formula, space group, expt., theory, remark, result
GaAlNAs, P3m1, -, r2SCAN-L, -, formation energy per atom -0.45 eV per atom
Lu2TaNbSe8, C2, -, PBEsol, without LO-TO splitting, highest-frequency Γ mode without LO–TO splitting 275 cm-1
Sr2Ge, Fm-3m, -, PET-OMAD-S (machine-learned potential), -, ν_H 0.281; polycrystalline longitudinal elastic wave velocity v_l 3.251 km s⁻¹; polycrystalline transverse sound velocity 1.794 km s⁻¹; Θ_D (elastic) 180.2 K
monoclinic K2SnSeTe, "P21/m, no. 11", -, HSE06, -, formation energy per atom -0.91 eV per atom
orthorhombic HgBr2, "Cmc21, no. 36", volume 32.73 Å³/atom (diffraction), LDA, doubtful: it relaxed to a cell whose proportions differ from the given one's by over 8%, volume per atom 27.9 Å³/atom
tetragonal Na2BaSrP2, "P-4m2, no. 115", -, N12, -, hole effective mass (harmonic mean over directions) 1.197 mₑ; G_VRH 14.31 GPa; Young's modulus E in the Hill approximation 37.41 GPa; elastic tensor component C11 52.05 GPa; elastic tensor component C12 28.45 GPa
rhombohedral BaMg2As2O8, "R-3, no. 148", -, SevenNet-l3i5 (machine-learned potential), -, bulk elastic modulus 59 GPa
tetragonal Fe6ZnSi, "P4/mmm, no. 123", -, rMS-RPBEl, -, theoretical bandgap energy 0.00 eV